First-principles data

According to PBE, rock-salt zinc monoxide has a volume of 10.1 Å³ per atom. As measured, ZnO (P63mc) has a volume of 11.80 Å³/atom (diffraction).
At the r2SCAN level, rhombohedral lanthanum aluminium oxide (space group R-3c, #167) shows a volume of 10.9 Å³ per atom. In the lab, LaAlO3 (R-3c) shows a volume of 11.05 Å³/atom (diffraction).